MgNiGe (Pnma): calculated and measured properties

Volume. Calculations give 14.82 Å³/atom with r²SCAN+rVV10, 14.95 Å³/atom with r²SCAN, 14.73 Å³/atom with OFR2 and 15.3 Å³/atom with GGA-PBE. Experiment gives 15.25 Å³/atom (293 K, diffraction).